DFT results

We ran HSE06 on Cu₂SiSe₃ (Imm2, no. 44) (P = 0.5 GPa) (remark: doubtful) and found that its calculated band gap Eg is 0.63 eV.
We ran TM on TaGaSeCl₄ (C2, no. 5) and found that its calculated band gap Eg is 1.76 eV.
We ran PBEsol0 on zircon-type scandium vanadate (I4₁/amd, no. 141) and found that its calculated band gap Eg is 4.83 eV. Experiment gives ScVO4 (I41/amd) an optical gap of 3.49 eV (77 K, lowest band of the luminescence excitation spectrum).
When TeSO₆ (R3̄, no. 148) is calculated with evGW0@r²SCAN, the calculated band gap Eg is 3.50 eV.
When B₃As₂Sb (I4̄m2, no. 119) (+2.25% [001]/[110] shear strain) is calculated with HSE06, the calculated band gap Eg is 1.45 eV.
We ran HISS on Zn3TeS2 (I212121) (+2% biaxial strain in the (001) plane) and found that its calculated band gap Eg is 2.30 eV.
When Sc₃Pd₂Al₃Si (scandium palladium aluminum silicide) (P6̄2m, no. 189) is calculated with HSE06, the calculated band gap Eg is 0.00 eV.
When Mg₅TeSe₄ (Immm, no. 71) is calculated with HSE06, the calculated band gap Eg is 1.65 eV.
We ran AM05 on intermetallic TiNb₂Al₂ (P4/mbm, no. 127) and found that its calculated band gap Eg is 0.00 eV.
We ran DSH on KAlTe₂ (potassium aluminum telluride) (I4̄2d, no. 122) and found that its calculated band gap Eg is 3.57 eV.
When Sr₂Zn₃CdO₆ (strontium zinc cadmium oxide) (C2, no. 5) is calculated with GW (G₀W₀@PBEsol), the calculated band gap Eg is 2.09 eV.
When CdZn₃W₄O₁₆ (cadmium zinc tungsten oxide) (P2, no. 3) is calculated with r²SCAN, the calculated band gap Eg is 3.34 eV.
We ran r²SCANh on Be3SO2 (Cmc21) and found that its calculated band gap Eg is 6.69 eV.
We ran HSE06 on HfVSe₂Te₂ (P6̄m2, no. 187) (lattice fixed to that of HfMoSe₂Te₂) and found that its calculated band gap Eg is 0.00 eV.
When BiGaO₃ (bismuth gallium oxide) (R3c, no. 161) is calculated with DD-RSH-CAM, the calculated band gap Eg is 5.06 eV.
When BaSrS₂O₈ (P3̄m1, no. 164) is calculated with PBE0, the calculated band gap Eg is 7.55 eV.
When chalcopyrite copper gallium disulfide (I4̄2d, no. 122) is calculated with GW (G₀W₀@r²SCAN), the calculated band gap Eg is 1.67 eV. In the lab, it shows a band gap of 2.43 eV (chalcopyrite, 300 K).
We ran HISS on Sc2CH2 (P-3m1) (on the lattice of Sc2CF2) and found that its calculated band gap Eg is 0.67 eV.
We ran HSE06+D3(BJ) on NbOClBr₂ (C2, no. 5) and found that its calculated band gap Eg is 3.20 eV.
When Ag4Al3 (Immm) (+2% biaxial strain in the (001) plane, other dimensions held) is calculated with HISS, the calculated band gap Eg is 0.00 eV.
We ran WC on Ca₂HfTaN₄ (calcium hafnium tantalum nitride) (P2/m, no. 10) and found that its calculated band gap Eg is 0.00 eV.
When CsRb2Br3 (P-3m1) (on the lattice of CsRb2Cl3) is calculated with HSE06, the calculated band gap Eg is 5.77 eV.
We ran HSE06+D3(BJ) on TiTeSe (Cm, no. 8) and found that its calculated band gap Eg is 0.00 eV.
We ran HSE06 on Zr2CoAs4 (P-4m2) and found that its calculated band gap Eg is 0.00 eV.